Crystal & Space group & System & Theory & Remark & Result & measured \\
\hline
C1 Lu1 Ru3 & Pm-3m & +2.4% biaxial strain in the (110) plane & PBEsol & - & mean density of states in a window of roughly ±0.2 eV centred on E_F 0.802 states/eV per atom; strain energy 22.09 meV/atom; ⟨σ_∥⟩ (tension positive) 10.48 GPa & - \\
Ag1 Co1 Pt1 Ru1 & Pmmm & - & PBEsol & - & maximum first-shell Ru–neighbour separation r_max 2.744 Å & - \\
Cr2 K6 O7 & P21/c & - & PBE+U & - & formation energy -1.93 eV atom⁻¹ & - \\
α-NaH2N & Fddd & +4.5% uniaxial strain along [001], other dimensions held & PBEsol & without LO-TO splitting & highest optical phonon frequency at Γ 3352 cm^-1 & unstrained NaH2N (Fddd): highest zone-centre phonon = 3261 cm⁻¹ (powder, 295 K, Raman spectroscopy) \\
Co & Fm-3m & - & PBEsol & - & Debye temperature Θ_D from the average sound velocity 529.3 K & Debye temperature = 410 K (cubic) \\
Al1 Bi1 O6 Sc2 & R3 & - & PBEsol & - & directional harmonic mean hole mass ⟨1/m_h*⟩⁻¹ 6.370 m_0 & - \\
Ca1 Co10 Ti1 & P6/mmm & -3% biaxial strain in the (0001) plane & PBEsol & doubtful & mean density of states in a window of roughly ±0.4 eV centred on E_F 1.370 states/eV per atom; spin polarization near E_F -60.38 %; maximum local spin moment 1.534 Bohr magnetons & - \\
Mo3 Ni1 & Pm-3m & - & PBEsol & - & cell volume per atom 14.1 Å³ per atom & - \\
C1 Hf1 Mo1 N1 & Pm & +0.5% biaxial strain in the (001) plane & PBEsol & - & maximum first-shell Hf–neighbour separation r_max 2.282 Å; strain perpendicular to the (001) plane -0.416 % & - \\
Ag2 Al1 Cu1 & P4/mmm & at 4 GPa & MACE-MPA-0 (machine-learned potential) & - & cell volume per atom 15.0 Å³ per atom & - \\
Li2 Nb1 O6 Ta1 & C2 & - & MACE-MPA-0 (machine-learned potential) & - & cell volume per atom 12.6 Å³ per atom & - \\
Ta2O5 (tantalum pentoxide) & I4/mmm & - & PET-OMat-S (machine-learned potential) & - & cell volume per atom 19.3 Å³ per atom & Ta2O5 (Pmmm): volume = 12.73 Å³/atom (diffraction) \\
BaTiO3 (barium titanate) & C2221 & +1.5% uniaxial strain along [001], other dimensions held & PBE & - & m_e* 0.91 m_0 & unstrained BaTiO3 (phase not stated): electron mass = 10 m_e (smallest effective mass, slightly oxygen-deficient) \\
rock-salt ScS & Fm-3m & +2% biaxial strain in the (001) plane & MACE-MPA-0 (machine-learned potential) & - & cell volume per atom 18.3 Å³ per atom & unstrained ScS (Fm-3m): volume = 17.23 Å³/atom (diffraction) \\
CrCl3 (chromium(III) chloride) & - & 2D sheet, on the lattice of CrBr3 & PBEsol & - & maximum local spin moment 2.697 Bohr magnetons & - \\
As1 I1 Nb1 & P3m1 & - & PBE+D3(BJ) & - & formation energy -0.31 eV atom⁻¹ & - \\
alpha-boron suboxide & - & -1.5% uniaxial strain along [0001] & r2SCAN & - & lattice parameter a 5.383 Å; c 12.09 Å; density 2.655 g/cm3; mean NN distance 1.571 Å; d_min(O–first shell) 1.493 Å; maximum first-shell O–neighbour separation r_max 1.493 Å & unstrained B6O (B4C type, R-3m): density = 2.64 g/cm³ (powder); unstrained B6O (R-3m): a = 5.374, c = 12.331 Å (diffraction) \\
Cd4 Mg1 Se2 Te3 & I-4m2 & - & PET-OMAD-S (machine-learned potential) & - & cell volume per atom 31.2 Å³ per atom & - \\
Br1 I1 K1 Rb1 & P4/mmm & - & revPBE+D3 & - & c13 3.16 GPa; c33 27.99 GPa; c44 3.43 GPa; Hill-averaged Poisson ratio 0.276; longitudinal sound velocity v_l (polycrystalline) 2.527 km/s; S-wave velocity of the polycrystalline material 1.406 km/s & - \\
C6 Hf1 Nb3 Ta2 & Cm & - & PBE & - & mean density of states in a window of roughly ±0.4 eV centred on E_F 0.319 states/eV per atom & - \\
NbW3S2Se6 & Cm & +1.6% biaxial strain in the (001) plane & PBE & doubtful: the average over energy may be far from the value at the Fermi level itself, and can even change the other way & mean density of states in a window of roughly ±0.4 eV centred on E_F 0.270 states/eV per atom & - \\
MgCd2ZnO4 & Cm & at 10 GPa & HSE06@PBE & - & theoretical minimum direct band gap 1.906 eV & - \\
As2 Ga2 In1 Sb1 & P3m1 & - & PBEsol+D3(BJ) & - & formation energy -0.09 eV atom⁻¹ & - \\
2H-MoSSe & - & - & PET-OMat-S+D3(BJ) (machine-learned potential) & - & cell volume per atom 18.5 Å³ per atom & - \\